Computed values

## In2N5Sc2Y [R3m, rhombohedral]
DFT-LDA results
computed band-gap energy: 1.14 eV

## A15 Mo3Ga [Pm-3n], -1.2% biaxial strain in the (110) plane
GGA-PBEsol results
electronic density of states near the Fermi level (within about 0.2 eV): 0.436 states/eV per atom
strain energy per atom: 6.345 meV atom⁻¹
direction-averaged in-plane stress σ_ip (positive for tension): -5.559 GPa

## CuNb2 [P4/mmm, tetragonal]
revPBE results
average volume per atom: 18.5 Å³ per atom

## SiSnW [Cm, monoclinic]
DFT-LDA results
formation energy from the elements: 0.08 eV atom⁻¹

## FeZn13 [C2/m, monoclinic], +1% (001) biaxial strain
GGA-PBEsol results
average volume per atom: 13.9 Å³ per atom
lab value: unstrained FeZn13 (C2/m): volume 14.66 Å³/atom (293 K, diffraction)

## SnGe [R-3m], +3% biaxial strain in the (0001) plane
r²SCAN results
strain component in the direction normal to (0001): -1.530 %

## FeO3Ti [Cmcm, orthorhombic]
MACE-MPA-0 (machine-learned potential) results
average volume per atom: 10.2 Å³ per atom
lab value: FeO3Ti (R-3): volume 10.53 Å³/atom (diffraction)

## GaInO3 [R3c, rhombohedral], ε_[11-20] = +1.6%, uniaxial
SevenNet-l3i5 (machine-learned potential) results
lowest zone-centre optic mode frequency (negative when imaginary): 126.6 cm-1

## Sn2Sr [P4_332, cubic]
r²SCAN results
computed band-gap energy: 0.00 eV

## zinc blende Si0.5Sn0.5
r²SCAN results
energy relative to the C222 phase: -280.1 meV atom⁻¹

## Al2CSiZn [P3m1, trigonal], 3 GPa
DFT-LDA results
electronic density of states near the Fermi level (within about 0.2 eV): 0.253 states/eV per atom

## cesium hexafluoroniobate(V) [R-3, rhombohedral], ε_[0001] = -1%, uniaxial
MACE-MPA-0 (machine-learned potential) results
remark: doubtful
average volume per atom: 21.0 Å³ per atom
lab value: unstrained CsNbF6 (R-3): volume 18.22 Å³/atom (diffraction)